formula, space group, case, lab value, theory, remark, calculated band gap [eV]
RhPdAs, F-43m, -, -, HSEsol+SOC, -, 0.00
CaNi2InZn2, P-3m1, -, -, HSE03, -, 0.00
zinc blende gallium antimonide, -, -, "band gap 0.8 eV (80 K, optical absorption edge)", DFT-HSE06, -, 0.81
CdZn₃Se₃Te, R3m, -, -, DFT-HSE06, -, 1.75
In₄Al₂PSb₅, P3m1, -, -, PBEsol+SOC, -, 0.00
chalcopyrite zinc tin nitride, I4̄2d, -, -, DFT-PBEsol, doubtful: the gap is so narrow that the bands may be crossed or inverted, 0.02
ScIr₃Al₂, P4/mmm, -, -, DFT-HSE06, -, 0.00
AgAlTe₂ (silver aluminium telluride), R3̄m, -, AgAlTe2 (I-42d): band gap 2.3 eV, DFT-PBEsol, -, 0.25
Na₂ScO₆Cl, R3̄, -, -, SOGGA, -, 1.00
SnPb₅Si₄Ge₂, Cm, -, -, DFT-HSE06, -, 0.00
CsK4Cl5, Immm, on the lattice of CsRb4Cl5, -, DFT-PBEsol, -, 4.57
HfV₃S₃Se₅, P3m1, at the lattice parameters of HfSn₃S₃Se₅, -, DFT (LDA), -, 0.00
Ag₂LaInSi, I4mm, -, -, DFT-HSE06, -, 0.00
ScIn₂AlN₄, Amm2, -, -, PBE0, -, 3.01
ZrPt₂Zn, Fm3̄m, -, -, DFT-HSE06, -, 0.00
SrMgCuGa, R3m, -, -, DFT-r2SCAN, -, 0.00